Computed values

1. InSiTe3 in P-31m, Lu substituting for In, 1 in every 6 substituted: rVV10 cell length a 7.223 Å, unit cell dimension c 7.188 Å, mean dopant–neighbour distance over the 6 closest atoms 3.075 Å, lattice volume change on a per-atom basis 0.475 %
2. intermetallic RuCo2Ni3Al6 in P2/m: GGA-PBEsol cell length a 6.316 Å, b lattice parameter 2.938 Å, unit cell dimension c 8.035 Å, D_calc 6.500 g/cm3, mean NN distance 2.465 Å, β angle of the conventional unit cell 107.4 deg
3. intermetallic Co2PdNi5 in R3m, Pt substituting for Ni (site 2 of 5), with 20% platinum: r²SCAN cell length a 2.597 Å, unit cell dimension c 49.34 Å, mean dopant–neighbour distance over the 12 closest atoms 2.626 Å, lattice volume change on a per-atom basis 6.737 %
4. V4MoSSe9 in R3m: rVV10 cell length a 3.359 Å, unit cell dimension c 95.14 Å
5. cubic Sc2O3, H substituting for O, 1 in every 24 substituted: HSE cell length a 9.830 Å, mean dopant–neighbour distance over the 4 closest atoms 2.178 Å, lattice volume change on a per-atom basis 0.177 %
6. intermetallic Pt3Al in I4/mcm, Ge substituting for Pt (site 1 of 2), with 16.7% germanium: r²SCAN cell length a 5.557 Å, unit cell dimension c 7.830 Å, mean dopant–neighbour distance over the 12 closest atoms 2.776 Å, lattice volume change on a per-atom basis 2.429 %
7. Ba2Cd2Sb3 in C2/m: r²SCAN cell length a 18.28 Å, b lattice parameter 4.873 Å, unit cell dimension c 13.53 Å [measured: a = 18.072, b = 4.824, c = 13.403 Å (170 K, X-ray diffraction, on the paper's own axes)]
8. Ti3NbGe8 (titanium niobium germanide) in C222, vanadium substituting for Nb, 1 in every 4 substituted: r²SCAN cell length a 8.617 Å, b lattice parameter 8.755 Å, unit cell dimension c 5.026 Å, mean dopant–neighbour distance over the 10 closest atoms 2.754 Å, lattice volume change on a per-atom basis -0.650 %
9. InAl3As4 (indium aluminum arsenide) in Pmm2: r²SCAN cell length a 4.083 Å, b lattice parameter 8.176 Å, unit cell dimension c 5.783 Å
10. SnSiGe2 in P3m1, Bi substituting for Ge (site 2 of 8), 1 in every 24 substituted: r²SCAN cell length a 4.130 Å, unit cell dimension c 27.44 Å, mean dopant–neighbour distance over the 4 closest atoms 2.862 Å, lattice volume change on a per-atom basis 1.723 %
11. intermetallic Y4Zn3Sn in R-3m, Ca substituting for Y (next to 1 Sn, 6 Y and 7 Zn), 1 in every 16 substituted: GGA-PBEsol cell length a 5.041 Å, unit cell dimension c 24.93 Å, mean dopant–neighbour distance over the 14 closest atoms 3.277 Å, lattice volume change on a per-atom basis 0.278 %
12. Mg15PTe16 in R3m: HSE cell length a 18.24 Å, unit cell dimension c 11.26 Å
13. Hf3Ta2NbC6 in P-3m1, Pb substituting for Hf (site 2 of 2), 1 in 9: r²SCAN cell length a 3.222 Å, unit cell dimension c 15.98 Å, mean dopant–neighbour distance over the 6 closest atoms 2.432 Å, lattice volume change on a per-atom basis 1.838 %
14. BaIn2As2 (barium indium arsenide) in P2/m, S substituting for As (site 2 of 4), 1 in every 16 substituted: r²SCAN cell length a 10.34 Å, b lattice parameter 4.371 Å, unit cell dimension c 13.40 Å, mean dopant–neighbour distance over the 3 closest atoms 2.755 Å, lattice volume change on a per-atom basis 0.131 %
15. Ca2PdNi3As4 (calcium palladium nickel arsenide) in P-4m2, Au substituting for Pd, 1 in every 4 substituted: r²SCAN cell length a 4.189 Å, unit cell dimension c 9.663 Å, mean dopant–neighbour distance over the 4 closest atoms 2.565 Å, lattice volume change on a per-atom basis 0.722 %
16. L12 InPt3 in Pm-3m, Fe substituting for In, 1 in every 8 substituted: r²SCAN cell length a 3.999 Å, mean dopant–neighbour distance over the 12 closest atoms 2.771 Å, lattice volume change on a per-atom basis -1.121 %
17. Pb3Mg2Se2Te3 in Immm: HSE cell length a 4.230 Å, b lattice parameter 6.335 Å, unit cell dimension c 21.83 Å, D_calc 6.875 g/cm3, mean NN distance 2.925 Å, average bond length from Pb to its 6 closest atoms 3.177 Å
18. mcbirneyite (V2Cu3O8), Cr substituting for vanadium, 1 in every 4 substituted: GGA-PBEsol cell length a 5.099 Å, b lattice parameter 5.331 Å, unit cell dimension c 6.525 Å, mean dopant–neighbour distance over the 4 closest atoms 1.675 Å, lattice volume change on a per-atom basis 0.479 %
19. γ-AlTi, In substituting for Al, 1 in every 16 substituted: r²SCAN cell length a 2.820 Å, unit cell dimension c 4.085 Å, mean dopant–neighbour distance over the 12 closest atoms 2.899 Å, lattice volume change on a per-atom basis 1.103 %
20. Ga4PAsSb2 in Cm: r²SCAN cell length a 13.68 Å, b lattice parameter 4.137 Å, unit cell dimension c 14.32 Å
21. BaAl2O4 in P6322, S substituting for O (5-fold site), 1 in 24: r²SCAN cell length a 5.245 Å, unit cell dimension c 9.140 Å, mean dopant–neighbour distance over the 2 closest atoms 2.238 Å, lattice volume change on a per-atom basis 4.396 %
22. GaAgSe2O8 in C2/m: r²SCAN cell length a 8.145 Å, b lattice parameter 5.418 Å, unit cell dimension c 7.252 Å, D_calc 4.815 g/cm3, mean NN distance 1.739 Å, β angle of the conventional unit cell 92.48 deg
23. intermetallic Co2Pt3Cu3 in R3m: GGA-PBEsol cell length a 2.644 Å, unit cell dimension c 50.94 Å
24. wolframite-type WMgO4 in P2/c, Sc substituting for Mg, 1 in every 4 substituted: r²SCAN cell length a 4.718 Å, b lattice parameter 5.670 Å, unit cell dimension c 4.978 Å, mean dopant–neighbour distance over the 6 closest atoms 2.110 Å, lattice volume change on a per-atom basis 1.516 %
25. In6P5As in C2: r²SCAN cell length a 13.28 Å, b lattice parameter 5.936 Å, unit cell dimension c 8.404 Å
26. intermetallic Y2IrNi in Fm-3m: r²SCAN cell length a 6.794 Å, D_calc 9.081 g/cm3, mean NN distance 2.942 Å, minimum distance between any two atoms 2.942 Å
27. intermetallic TiNbNi2Zn2, film with its surfaces parallel to the (10-10) planes, thickness: approx. 15 Å: GGA-PBEsol cell length a 4.230 Å, b lattice parameter 5.087 Å, mean NN distance 2.467 Å, thickness d from the bottommost to the topmost atom 13.65 Å
28. Ca2CoC2N2 in C2/c, Ni substituting for Co, 1 in 4: r²SCAN cell length a 10.96 Å, b lattice parameter 7.294 Å, unit cell dimension c 4.913 Å, mean dopant–neighbour distance over the 4 closest atoms 1.958 Å, lattice volume change on a per-atom basis 0.285 %
29. intermetallic Co4Pt5Ni4 in I4/m: r²SCAN cell length a 9.423 Å, unit cell dimension c 3.721 Å, D_calc 14.53 g/cm3, mean NN distance 2.508 Å, minimum distance between any two atoms 2.489 Å
30. Ta2PtNiCu2Al2 in P-4m2: r²SCAN cell length a 4.268 Å, unit cell dimension c 6.235 Å, D_calc 11.65 g/cm3, mean NN distance 2.617 Å, average bond length from Ni to its 8 closest atoms 2.603 Å
31. intermetallic AgCu in Cmmm: r²SCAN cell length a 5.728 Å, b lattice parameter 14.27 Å, unit cell dimension c 2.827 Å, D_calc 9.856 g/cm3, mean NN distance 2.586 Å, minimum distance between any two atoms 2.424 Å [measured: AgCu (amorphous): density = 9.75 g/cm³ (metallic glass)]
32. YGeS in I4/mmm, Si substituting for Ge, 1 in 10: r²SCAN cell length a 3.766 Å, unit cell dimension c 17.68 Å, mean dopant–neighbour distance over the 4 closest atoms 2.587 Å, lattice volume change on a per-atom basis -0.330 %